DFT results

WC gives Mg3Ag2Ga9 (space group C2/m) (remark: doubtful) a DOS near EF (about ±0.4 eV) of 0.278 states/eV per atom.

PBEsol+SOC predicts that a (112̄0)-oriented surface of hexagonal Ga₂Gd (space group P6/mmm) (8.4 Å thick film) has a DOS near EF (about ±0.2 eV) of 0.948 states/eV per atom, a largest single-site spin moment (m_max) of 6.804 μB and a highest atom-resolved orbital moment mL in absolute value of 0.127 μB.

DFT (PBEsol) predicts that rhombohedral VTi₂ZrN₄ (space group R3̄m) has a DOS near EF (about ±0.4 eV) of 0.491 states/eV per atom.

MACE-MPA-0+D3(BJ) (machine-learned potential) predicts that a neutral P-on-In antisite (site 2 of 4) in In4Al3P6As (space group R3m) (42-atom cell, from the pure elements) has an energy of formation of 1.50 eV.

DFT (r2SCAN) predicts that a neutral Ge vacancy in Cu5Ge (space group R32) (24-atom cell) has a DOS near EF (about ±0.4 eV) of 0.290 states/eV per atom.

HISS gives a (010)-oriented surface of triclinic NaBH₃ (space group P1̄) (12.7 Å thick film) a calculated electronic band gap of 5.31 eV.

PET-OMat-S (machine-learned potential) gives a (010)-oriented surface of monoclinic Ag₄AuPd (space group C2/m) (8.1 Å thick film) a surface energy of 0.93 J/m2.

DFT (r2SCAN) predicts that MnBiSe2I (space group C2/m) (remark: not the ground state) has a cell length a of 13.49 angstrom, a unit-cell parameter b of 4.118 angstrom and a c lattice constant of 10.21 angstrom. Experimentally, MnBiSe2I (C2/m) has a = 13.428, b = 4.112, c = 10.13 Å (single crystal, single-crystal diffraction, on the paper's own axes).